Calculations on Zr4TiN5 (space group I4/m, no. 87) with anisotropic Eliashberg theory in r2SCAN yield a r2SCAN superconducting critical temperature from the anisotropic Eliashberg equations with any spin–orbit coupling (SOC) correction applied of 15.8 K.
With r2SCAN+rVV10, we obtain for Al2CS (space group P-3m1) a net magnetization of 0.0 μB per atom.
Calculations on spinel nickel germanate with r2SCAN+U yield a net magnetization μ₀M with unconstrained spin directions of 0.00 T and a ΔE = E(FM) − E(lowest order, noncollinear included) of 4 meV per magnetic atom.
With r2SCAN+rVV10, we obtain for antiperovskite Ti3InN a volume of 15 A^3/atom.
With AMSET without the carriers' screening of phonons (r2SCAN's bands fitted to HSE06's, with spin-orbit coupling), we obtain for LiCuIn2Te4 (space group I-4) an AMSET-predicted Seebeck coefficient α at 900 K for 10¹⁹ cm⁻³ electron doping of -261 μV K⁻¹, a polar optical phonon scattering rate of electrons in the pure crystal at 900 K of 82.1 per ps and a relative contribution of polar optical phonons to electron scattering in the pure crystal at 900 K of 90 %.
With r2SCAN+rVV10, we obtain for La4GeP2 (space group Cmcm, no. 63) (remark: the magnetic order is undecided) a largest local moment of 0.09 μ_B, a μ_0M_s of 0.04 T and an absolute DOS spin polarization at EF of 12 %.
Calculations on Ba3BiN (space group P6_3/mmc, no. 194) (temperature: 300) with GGA-PBEsol yield a largest eigenvalue of the κl tensor at 300 K (Peierls–Boltzmann equation, DFT-PBEsol) of 2.34 W/mK, a κl,avg (300 K, isotopically pure, BTE, PBEsol) of 1.28 W/mK, a four-phonon scattering fraction for heat-carrying phonons at 300 K (BTE, PBEsol) of 15.2 %, a phonon mean free path at 50% cumulative lattice thermal conductivity at 300 K (BTE, PBEsol) of 8.2 nm, a phonon thermal conductivity in the a direction at 300 K from the BTE with PBEsol force constants of 0.74 W/mK and a b-axis lattice thermal conductivity κ_lat at 300 K (PBEsol, phonon BTE) of 0.74 W/mK.
With HSE, we obtain for PbGe3Te4 (space group R3m, no. 160) a calculated E_gap of 0.9 eV.
With r2SCAN+rVV10, we obtain for HgAu3I3 (space group C2/m, no. 12) a crystallographic density Dx of 8.83 g/cm3, a formation energy with respect to competing phases of 179 meV per atom and an E_coh per atom of 2.34 eV atom⁻¹.
With HSE, we obtain for NaZn2InTe4 (space group I-4, no. 82) a calculated E_gap of 1.5 eV.
With r2SCAN+rVV10, we obtain for the (111) facet of Ga6SnTe10 (space group C2, no. 5) (another cut) a surface energy γ of 0.3 J m⁻².
With OFR2, we obtain for Mo2Fe3Si (space group R-3m) an enthalpy of formation of -0.2 eV atom⁻¹.
With HSE, we obtain for germanium diiodide (GeI2) (space group R-3m, no. 166) a calculated smallest direct band-gap energy Eg,dir of 2.61 eV. Measurements on GeI2 (P-3m1) find a band gap of 2.59 eV (optical measurement).
Calculations on copper(I) aluminate (CuAlO2) (space group I-42d, no. 122) with r²SCAN yield a calculated E_gap of 0.0 eV.
Calculations on the (111) facet of Gd3Ni6Al2 (space group Im-3m, no. 229) with r²SCAN yield a surface energy γ of 1.6 J m⁻².
With HSE, we obtain for spinel zinc rhodium oxide an enthalpy of formation of -1.2 eV atom⁻¹.